{"compound": "delta-MoN", "space_group": "No. 186", "system": "(0001) in-plane biaxial strain of +2%", "method": "rSCAN", "computed energy gap [eV]": 0.00, "measured": "unstrained MoN (hexagonal, ordered, P63mc): band gap 0 eV (a metal, no gap)"}
{"compound": "Ba2CuS3", "space_group": "No. 174", "method": "GGA-PBEsol", "cell volume per atom [Å³/atom]": 33.9}
{"compound": "In4SeS3", "space_group": "P3m1", "method": "PBEsol+D3(BJ)", "electron band mass [m_0]": 0.11}
{"compound": "NbSiC2", "space_group": "No. 186", "method": "PET-OMat-S (machine-learned potential)", "remark": "without LO-TO splitting", "top zone-centre optical mode [cm-1]": 695}
{"compound": "MoWO6", "space_group": "Amm2", "system": "+0.8% biaxial strain in the (001) plane", "method": "GGA-PBE", "E(ε) − E(0) [meV per atom]": 1.551, "average of the two in-plane principal stresses (tension taken as positive) [GPa]": 2.158}
{"compound": "TaVSe5", "space_group": "No. 6", "system": "(001) in-plane biaxial strain of +2%", "method": "HSE03", "computed minimum direct band gap [eV]": 0.837}
{"compound": "Rb2Fe2O3", "space_group": "Pnma", "method": "PBE+U", "computed lowest unoccupied minus highest occupied band energy on the Brillouin-zone sampling grid (can exceed the band gap, 0 if smaller than 0.1 eV) [eV]": 2.13}
{"compound": "NaAgO", "space_group": "No. 160", "method": "MACE-MPA-0 (machine-learned potential)", "cell volume per atom [Å³/atom]": 16.1, "measured": "NaAgO (I-4m2): volume 17.37 Å³/atom (diffraction)"}
{"compound": "Sc2InGaO6", "space_group": "No. 164", "system": "(0001) in-plane biaxial strain of +2%", "method": "LDA", "computed minimum direct band gap [eV]": 2.017}
{"compound": "Nb4CP3", "space_group": "Pmmm", "system": "at 20 GPa", "method": "GGA-PBEsol", "DOS within ~0.2 eV of E_F [states/eV per atom]": 0.510}
{"compound": "TiMoAl2", "space_group": "No. 123", "method": "PW91", "DOS within ~0.2 eV of E_F [states/eV per atom]": 0.768}
{"compound": "Ti2IrPtSi4", "space_group": "Pm", "system": "+1% uniaxial strain along [010]", "method": "r2SCAN+rVV10", "DOS within ~0.2 eV of E_F [states/eV per atom]": 0.422}
{"compound": "H2CdSnO4", "space_group": "No. 6", "method": "GGA-PBE", "electron band mass [m_0]": 0.24}
{"compound": "NaBiZr2O6", "space_group": "P4mm", "system": "on the lattice of NaBiTi2O6", "method": "HSE06", "computed energy gap [eV]": 3.87}
{"compound": "Cu2InGaO4", "space_group": "No. 164", "system": "uniaxial strain ∥ [1-100]: -2.4%", "method": "GGA-PBEsol", "cell length a [Å]": 3.089, "lattice parameter c [Å]": 11.59, "density [g cm⁻³]": 6.408, "mean nearest-neighbour distance [Å]": 1.893, "minimum distance from O to its nearest neighbors [Å]": 1.833, "maximum distance from O to its first-shell neighbors [Å]": 2.056}
{"compound": "HfZrNb2N4", "space_group": "P2/m", "system": "+0.8% biaxial strain in the (001) plane", "method": "PET-OMat-S (machine-learned potential)", "cell volume per atom [Å³/atom]": 11.5}
{"compound": "wurtzite BN", "method": "HSE06", "computed energy gap [eV]": 6.51, "measured": "BN (hexagonal, P63/mmc): band gap 6.0 eV (direct)"}
{"compound": "Ta2O5", "space_group": "No. 139", "method": "PET-OMat-S (machine-learned potential)", "cell volume per atom [Å³/atom]": 19.3, "measured": "Ta2O5 (Pmmm): volume 12.73 Å³/atom (diffraction)"}
{"compound": "HfZrW2Mo2", "space_group": "Imm2", "system": "+2.25% biaxial strain in the (001) plane", "method": "GGA-PBEsol", "cell volume per atom [Å³/atom]": 18.2}
{"compound": "PdAg3Cu2Sn2", "space_group": "No. 6", "method": "PET-MAD-S 1.6 (machine-learned potential)", "cell volume per atom [Å³/atom]": 16.8}
{"compound": "Hf2Ti3NbN6", "space_group": "No. 12", "method": "GGA-PBEsol", "computed energy gap [eV]": 0.00}
{"compound": "Fe3SO6", "space_group": "R3", "method": "LDA", "cell volume per atom [Å³/atom]": 10.7}
{"compound": "cubic CsPbBr3", "space_group": "Pm-3m", "method": "GGA-PBEsol", "computed minimum direct band gap [eV]": 1.446}
{"compound": "MnNiCl2I2", "space_group": "No. 8", "system": "uniaxial strain ∥ [001]: +0.8%", "method": "LDA", "net spin moment [μB per atom]": 1.13}